Calculated properties

formula	space group	case	lab value	method	remark	result
rhombohedral CdZnSn$_{2}$O$_{6}$	No. 146	-	-	r²SCAN+D3(BJ)	-	calculated smallest valence-to-conduction band gap at the same k-point 1.978 eV
TiTaC2	P4/mmm	-	-	LAK	-	near-Fermi-level density of states (DOS, window half-width ≈ 0.2 eV) 0.279 states/eV per atom; mean magnitude of the group velocity on the Fermi surface 7.544 10⁵ m/s
pyrochlore Gd$_{2}$Sn$_{2}$O$_{7}$	-	-4.5% isotropic strain within the (001) plane	unstrained Gd2Sn2O7 (pyrochlore, Fd-3m): ordered moment = 6 μB (for Gd, 0.1 K, powder neutron diffraction)	PBE	-	largest local magnetic moment (spin contribution) 6.771 μB; E(ε) − E(0) 59.53 meV per atom; mean in-plane stress σ$_{∥}$ (positive = tensile) -16.23 GPa
Zn2SSe	R-3m	-	-	PBEsol	-	near-Fermi-level density of states (DOS, window half-width ≈ 0.2 eV) 0.201 states/eV per atom
trigonal AlBN$_{2}$	No. 156	-1% uniaxial strain parallel to [11$\bar{2}$0]	-	PBEsol+D3(BJ)	-	directionally averaged hole effective mass (harmonic mean) 0.861 m_e; E(ε) − E(0) 0.987 meV per atom; uniaxial normal stress (compression negative) -3.864 GPa
monoclinic BiSbTe$_{3}$	No. 9	pressurized to 1.5 GPa	-	PBE	-	atomic volume 33.2 Å³/atom
WMoO6	P21/m	-	-	rev-vdW-DF2	-	m$_{e}$* 0.51 m_e
SnBiSbTe4	-	sheet, +1% biaxial strain in its plane	-	PBEsol	doubtful	directionally averaged hole effective mass (harmonic mean) 0.528 m_e
triclinic In$_{2}$GaAlP$_{4}$	No. 1	Cm site ordering, fraction of unlike pairs = 46%	-	SevenNet-l3i5+D3(BJ) (machine-learned potential)	-	atomic volume 22.7 Å³/atom
tetragonal ordered CdSe$_{0.25}$Te$_{0.75}$	No. 123	-	-	LDA	-	near-Fermi-level density of states (DOS, window half-width ≈ 0.2 eV) 0.457 states/eV per atom
Re2SSe3	-	2D sheet	-	PBEsol+SOC	doubtful	work function 4.45 eV
orthorhombic ordered Sn$_{0.5}$Si$_{0.5}$O$_{2}$	No. 30	-	-	SevenNet-0 (machine-learned potential)	doubtful: it relaxed to a cell whose proportions differ from the given one's by over 8%	heat of formation -2.03 eV atom⁻¹
hcp Ti	-	+2.4% biaxial strain parallel to (0001), zero out-of-plane strain	-	PBEsol	-	average nearest-neighbor distance ⟨d$_{NN}$⟩ 2.858 Å; shortest Ti–neighbor distance in the first coordination shell 2.858 Å; longest Ti bond length in the first coordination shell 2.966 Å
rhombohedral ScYAl$_{2}$O$_{6}$	No. 146	-	-	HSE06	-	calculated smallest valence-to-conduction band gap at the same k-point 6.710 eV
tetragonal EuCo$_{2}$Si$_{2}$	No. 139	-1% isotropic strain within the (001) plane	-	PBE	-	net magnetic moment μ 1.36 Bohr magnetons per atom
monoclinic ordered Sn$_{0.2}$Ge$_{0.4}$Si$_{0.4}$	No. 8	-	-	PBE	doubtful: it includes the strain energy of another functional's geometry	heat of formation 0.09 eV atom⁻¹
Tl2ClBr	Amm2	-	-	PBEsol	-	ρ 7.103 g/cc; average nearest-neighbor distance ⟨d$_{NN}$⟩ 3.014 Å; cell parameter a 4.772 Å; cell length b 4.281 Å; cell length c 11.99 Å; average distance from the Tl site to its first coordination shell 3.335 Å
L12 Pt3In	Pm-3m	-	-	SevenNet-0 (machine-learned potential)	-	softest optical mode frequency at q = 0 (negative if unstable) 64.86 cm-1
orthorhombic HfTi$_{2}$NbSi$_{8}$	No. 38	+1.5% isotropic strain within the (001) plane	-	PBEsol	-	longest Hf bond length in the first coordination shell 2.881 Å; ε$_{zz}$ (z normal to the (001) plane) -1.148 %
Au3Cu	Pm-3m	-1% uniaxial strain along [001]	-	r2SCAN	-	softest optical mode frequency at q = 0 (negative if unstable) 79.24 cm-1
CoPd	C2/m	-	CoPd (alloy, Fm-3m): ordered moment = 2 μB (for Co, neutron diffuse scattering)	AM05	-	near-Fermi-level density of states (DOS, window half-width ≈ 0.2 eV) 1.226 states/eV per atom; mean magnitude of the group velocity on the Fermi surface 2.605 10⁵ m/s; spin polarization ratio near the Fermi energy -78.37 %; largest local magnetic moment (spin contribution) 1.913 μB
anti-Ruddlesden-Popper Sr4Sb2O	I4/mmm	-	-	r²SCANh	-	calculated electronic band gap 1.82 eV
orthorhombic GeSbSe	No. 52	-	-	PBE+D3(BJ)	-	cell parameter a 5.378 Å; cell length b 10.79 Å; cell length c 11.89 Å; ρ 5.262 g/cc; average nearest-neighbor distance ⟨d$_{NN}$⟩ 2.488 Å; shortest Se–neighbor distance in the first coordination shell 2.396 Å
hexagonal ordered ZnS$_{0.5}$Te$_{0.5}$	No. 186	-	-	PET-OMat-S (machine-learned potential)	-	atomic volume 24.8 Å³/atom
brownmillerite Ba$_{2}$In$_{2}$O$_{5}$	-	+1.5% uniaxial strain parallel to [001]	Ba2In2O5 (Ima2): a = 16.754, b = 6.105, c = 5.973 Å (diffraction, on the paper's own axes)	PBE	-	cell parameter a 16.74 Å; cell length b 6.210 Å; cell length c 6.135 Å; ρ 6.086 g/cc; average nearest-neighbor distance ⟨d$_{NN}$⟩ 2.243 Å; shortest Ba–neighbor distance in the first coordination shell 2.673 Å
TiNbGe2	Cmmm	+3.6% shear strain between [010] and [001]	-	PBE	-	near-Fermi-level density of states (DOS, window half-width ≈ 0.2 eV) 0.530 states/eV per atom; E(ε) − E(0) 2.394 meV per atom; τ 1.263 GPa
Mo2SSe2Te	P3m1	-0.75% uniaxial strain along [0001]	-	B3LYP	-	calculated electronic band gap 1.22 eV
Ba2TiSnO6	P4/mmm	-	-	PBEsol	-	m$_{e}$* 0.39 m_e
Li14Fe2O9	P1	-	-	PBE+U	-	atomic volume 9.5 Å³/atom
1T-CrSe$_{2}$	-	+3% uniaxial strain parallel to [11$\bar{2}$0]	-	rVV10	-	net magnetic moment μ 0.75 Bohr magnetons per atom
monoclinic TiTaAl$_{6}$	No. 12	+2% biaxial strain parallel to (001), zero out-of-plane strain	-	PBEsol	-	near-Fermi-level density of states (DOS, window half-width ≈ 0.2 eV) 0.311 states/eV per atom; E(ε) − E(0) 10.98 meV per atom; mean in-plane stress σ$_{∥}$ (positive = tensile) 5.506 GPa
tetragonal ScGaAl$_{2}$As$_{4}$	No. 139	-	-	PBEsol	-	atomic volume 19.0 Å³/atom